Simulation summary

At the MACE-MPA-0 (machine-learned potential) level, trigonal Co<sub>6</sub>RhIr<sub>3</sub> [P3m1] shows a bulk modulus of 263 GPa.

According to PBEsol, cubic SnZr<sub>5</sub>N<sub>8</sub> [F-43m] has a lowest optical phonon at the zone centre (negative if imaginary) of 82.57 cm⁻¹ and a birefringence (extraordinary less ordinary index) of 0.000.

According to HSE06, rhombohedral FeGa<sub>2</sub>BiO<sub>6</sub> [R3] (remark: not the ground state) has a bulk modulus of 170 GPa.

At the B3LYP level, monoclinic Bi<sub>3</sub>AgO<sub>6</sub> [P2/m] (on the lattice of CuBi3O6) shows a theoretical smallest direct gap of 2.017 eV.

At the r2SCAN+D3(BJ) level, monoclinic Bi<sub>2</sub>TeSe<sub>2</sub> [C2/m] shows a volume of 31.1 Å³/atom. As measured, Bi2TeSe2 (R-3m) has a volume of 29.43 Å³/atom (diffraction).

According to PBEsol, tetragonal Co<sub>2</sub>RhSc<sub>3</sub> [I4/mmm] (at 3 GPa) has a magnetic moment of 0.03 μB/atom.

At the r2SCAN+D3(BJ) level, monoclinic C<sub>5</sub>H<sub>8</sub>O<sub>3</sub>S<sub>2</sub> [P2<sub>1</sub>/c] (at 1 GPa) shows a volume of 10.0 Å³/atom. Experimentally, C5H8O3S2 (P21/c) at ambient pressure has a volume of 11.37 Å³/atom (150 K, diffraction).

According to PBEsol, cubic AgPd<sub>7</sub> [Fm-3m] has a volume of 14.8 Å³/atom.